{"compound": "cubic LiScIr2", "space_group": "Fm-3m", "method": "GGA-PBE", "energy of formation [eV/atom]": -0.46}
{"compound": "orthorhombic ordered KNa0.5Li0.5O", "space_group": "Ibam", "method": "r²SCAN", "energy of formation [eV/atom]": -1.39}
{"compound": "orthorhombic Ti3Pt3ZnSb2", "space_group": "Imm2", "method": "r²SCAN", "density [g/cm³]": 10.01, "energy above competing phases [meV/atom]": -31, "cohesive energy [eV/atom]": 5.05}
{"compound": "rhombohedral NaBi(BO3)2", "space_group": "R-3c", "method": "HSE", "calculated least direct gap [eV]": 3.65}
{"compound": "cubic Mn2CoNi", "space_group": "Fm-3m", "method": "r²SCAN", "largest atomic moment [μB]": 3.42, "magnetisation [T]": 2.20, "size of the spin polarisation at Fermi level [%]": 74, "lead of parallel spins over the best other order [meV per magnetic atom]": 165}
{"compound": "Cs6Cr5S8", "space_group": "I4mm", "method": "r²SCAN", "net moment [μB/atom]": 0.00}
{"compound": "rhombohedral K2TlRhF6", "space_group": "R3", "method": "r²SCAN", "calculated least direct gap [eV]": 2.69}
{"compound": "trigonal caesium silver bismuth iodide (Cs2AgBiI6)", "space_group": "P-3m1", "method": "HSE", "calculated least direct gap [eV]": 2.72}
{"compound": "SrRu2O6", "space_group": "Pmn21", "method": "r²SCAN", "net moment [μB/atom]": 0.00}
{"compound": "hexagonal Mg3Ag", "space_group": "P63/mmc", "method": "r²SCAN", "density [g/cm³]": 3.60, "energy above competing phases [meV/atom]": 25, "cohesive energy [eV/atom]": 2.10, "states at Fermi level [per eV per atom]": 0.29}
{"compound": "tetragonal NbFe2P2", "space_group": "I4/mmm", "method": "GGA-PBEsol", "energy of formation [eV/atom]": -0.73}
{"compound": "hexagonal MgBeF4", "space_group": "P6222", "method": "r²SCAN", "calculated band gap [eV]": 7.96}
{"compound": "Mn3RuN", "space_group": "P-4m2", "method": "GGA-PBE", "energy of formation [eV/atom]": -0.14}
{"compound": "monoclinic Mg2In2Se5", "space_group": "C2", "method": "r2SCAN+rVV10", "volume [Å³/atom]": 27.8}
{"compound": "triclinic Fe3SbO4(AsO4)2", "space_group": "P1", "method": "r2SCAN+U", "density [g/cm³]": 4.81, "energy above competing phases [meV/atom]": 83}
{"compound": "orthorhombic CaAlNb2O6", "space_group": "Imm2", "method": "r²SCAN", "density [g/cm³]": 5.05, "energy above competing phases [meV/atom]": 93, "cohesive energy [eV/atom]": 6.53}
{"compound": "cubic mercury(II) iodide (HgI2)", "space_group": "Pa-3", "method": "r2SCAN+D4", "volume [Å³/atom]": 44.5, "experiment": "HgI2 (P42/nmc): volume = 39.67 Å³/atom (200 K, diffraction)"}
{"compound": "DyRhPd6", "space_group": "Fm-3m", "method": "r²SCAN", "density [g/cm³]": 11.93, "energy above competing phases [meV/atom]": 50, "states at Fermi level [per eV per atom]": 1.05}
{"compound": "tetragonal SrFe4B4", "space_group": "P42/n", "method": "r²SCAN", "largest atomic moment [μB]": 1.82, "magnetisation [T]": 0.00, "size of the spin polarisation at Fermi level [%]": 0.0, "lead of parallel spins over the best other order [meV per magnetic atom]": -68}
{"compound": "KCoVO4", "space_group": "I-4", "method": "GGA-PBE", "density [g/cm³]": 2.85, "energy above competing phases [meV/atom]": 45, "cohesive energy [eV/atom]": 5.30}
{"compound": "KCaBiI6", "space_group": "R3", "method": "vdW-DF-cx", "density [g/cm³]": 4.35}
{"compound": "Na2LiNiH6", "space_group": "Fm-3m", "method": "r²SCAN", "calculated band gap [eV]": 0.00}
{"compound": "Li3Mn2GeP", "space_group": "P4mm", "method": "r²SCAN", "volume [Å³/atom]": 15.3}
{"compound": "orthorhombic BaCuMnS3", "space_group": "Cmcm", "method": "r²SCAN", "energy of formation [eV/atom]": -1.26}
{"compound": "monoclinic Ni2HfTe2", "space_group": "P21/m", "method": "r²SCAN", "density [g/cm³]": 8.29, "cohesive energy [eV/atom]": 4.63, "states at Fermi level [per eV per atom]": 0.42}
{"compound": "monoclinic Si2O2NF", "space_group": "P21", "method": "optB86b-vdW", "exfoliation energy [meV/Å²]": 23.1}
{"compound": "tetragonal Sr2BN2(N3)", "space_group": "P4/mmm", "method": "HSE", "calculated band gap [eV]": 3.07}
{"compound": "cubic caesium hexafluorozirconate (Cs2ZrF6)", "space_group": "Fm-3m", "method": "r²SCAN", "volume [Å³/atom]": 21.9, "experiment": "Cs2ZrF6 (P-3m1): volume = 19.81 Å³/atom (diffraction)"}
{"compound": "rhombohedral LiAl2RuO6", "space_group": "R3", "method": "r²SCAN", "energy of formation [eV/atom]": -2.35}
{"compound": "triclinic TiW3O8", "space_group": "P1", "method": "r²SCAN", "volume [Å³/atom]": 11.0}
{"compound": "rhombohedral Na4CuAs2", "space_group": "R-3m", "method": "GGA-PBE", "density [g/cm³]": 2.76, "energy above competing phases [meV/atom]": 72, "cohesive energy [eV/atom]": 2.29, "states at Fermi level [per eV per atom]": 0.52}
{"compound": "Co2Pt", "space_group": "Cmcm", "method": "r²SCAN", "energy of formation [eV/atom]": -0.08}